Co4 Nb1 W1 [No. 216], uniaxial [110] strain of -1.5% / MACE-MPA-0 (machine-learned potential) / E_strained − E_unstrained 2.077 meV atom⁻¹ / axial stress under uniaxial loading (tensile positive) -3.605 GPa
B2NP [R3m] / TPSS / calculated min. direct gap 1.401 eV
Al1 La1 Ni1 [No. 189] / PBE / D_calc 6.127 g/cm3 / mean nearest-neighbour distance 2.787 angstrom / lattice constant a 7.136 angstrom / unit-cell parameter c 4.141 angstrom / average distance from the Al site to its 12 nearest neighbors 3.027 angstrom
Hf5CN4 [I4/m], on the lattice of Ti5CN4 / AM05 / D(EF) 0.192 states/eV per atom
Hg1 Se1 Sn1 Te1 [No. 187] / r²SCAN+rVV10 / D_calc 6.768 g/cm3 / mean nearest-neighbour distance 2.755 angstrom / lattice constant a 3.759 angstrom / unit-cell parameter c 21.08 angstrom / average distance from the Hg site to its 3 nearest neighbors 2.876 angstrom
In2CS [R3m] / SevenNet-l3i5+D3(BJ) (machine-learned potential) / elastic modulus C44 18.90 GPa
Co5Pd3SiGe3 [P3m1], on the lattice of Co5Ni3SiGe3 / PBE / electronic DOS in a window of about ±0.4 eV centered on the Fermi energy 0.679 states/eV per atom / spin polarization P close to the Fermi level -12.19 % / highest spin moment of any atom 0.484 Bohr magnetons
MnTe [P63/mmc], -1% biaxial strain in the (0001) plane / PBE / calculated min. direct gap 0.671 eV [observed: unstrained MnTe (NiAs type, P63/mmc): smallest direct gap 1.3 eV (approximate)]
ordered Ta0.5Nb1.5CN [No. 12], (100) plane strained biaxially by +4.5% / SevenNet-0 (machine-learned potential) / E_strained − E_unstrained 44.70 meV atom⁻¹ / mean in-plane stress σ∥ (positive = tensile) 14.23 GPa
ordered Zr0.25Ti0.75Si2 [No. 21], uniaxial [100] strain of -1% / PBEsol / lattice constant a 8.219 angstrom / unit cell dimension b 8.639 angstrom / unit-cell parameter c 4.845 angstrom / D_calc 4.435 g/cm3 / mean nearest-neighbour distance 2.544 angstrom / d_min(Si–first shell) 2.514 angstrom
SiSn [P63/mmc] / PET-OMAD-S (machine-learned potential) / θD from elastic constants 245.8 K
As1 S3 Sb1, two-dimensional (2D) nanosheet / PBE / calculated band gap 0.84 eV
NiClI [R3m] / PBE+D3(BJ) / elastic modulus C44 6.85 GPa / highest spin moment of any atom 1.316 Bohr magnetons
cubic BaTiO3 [No. 221], (001) plane strained biaxially by +1.5% / optB88-vdW / atomic volume 13.3 Å³ per atom [observed: unstrained BaTiO3 (Pm-3m): volume 13.61 Å³/atom (diffraction)]
cubic perovskite MgSnO3 / HSE06@PBE / calculated band gap 2.35 eV [observed: MgSnO3 (phase not stated): optical gap 3.38 eV (film, direct allowed, spray-deposited from 1:1 Mg:Sn solution, annealed at 500 C, Tauc plot)]
Mo4SSeTe6 [P3m1] / LDA / E_form -0.44 eV/atom